1. Ge2STe [Pm, monoclinic], (100) in-plane biaxial strain of +1.6%: HSE06 calculated min. direct gap 0.665 eV
2. ScSbSTe2, ultrathin sheet: PBE calculated min. direct gap 1.228 eV
3. In3GaTe2Se2 [P3m1], +1% biaxial strain in the (0001) plane: HSE06 calculated min. direct gap 0.681 eV
4. LaB3O6 [C2/c]: r²SCAN calculated min. direct gap 5.703 eV
5. GeSe, ultrathin sheet, biaxially strained in plane by -1%: HSEsol calculated min. direct gap 1.114 eV
6. HfZr3S8 [Pmm2]: HSE06@PBE calculated min. direct gap 2.035 eV
7. MgSn5O6, ultrathin sheet: PBE0@PBE calculated min. direct gap 4.410 eV
8. Sc3InGaN5 [I4mm]: PBE calculated min. direct gap 0.511 eV
9. NaLiBi2O6 [R3, rhombohedral], same cell size and shape as NaLiNb2O6: PBEsol calculated min. direct gap 1.680 eV
10. Zn2STe [P-4m2, tetragonal], (001) in-plane biaxial strain of -1%: GW (G₀W₀@PBE) calculated min. direct gap 1.549 eV
11. Ga3P2As [P3m1, trigonal]: GW (G₀W₀@PBE) calculated min. direct gap 1.805 eV
12. Mg3SeTe2 [P3m1, trigonal]: r²SCAN calculated min. direct gap 2.477 eV
13. ScInN2 [R-3m, rhombohedral]: r²SCAN calculated min. direct gap 3.321 eV
14. Zn2Hg2S3Se [Pmm2, orthorhombic], -1.6% [100] uniaxial strain: PBE calculated min. direct gap 0.260 eV
15. Be3MgO4 [I-42m, tetragonal], (100) in-plane biaxial strain of -1%: PBE0 calculated min. direct gap 8.518 eV
16. InS [P6_3/mmc, hexagonal]: PBE0 calculated min. direct gap 2.341 eV; vs measured: InS (orthorhombic, Pnnm): smallest direct gap = 2.58 eV (single crystal, 10 K, optical absorption)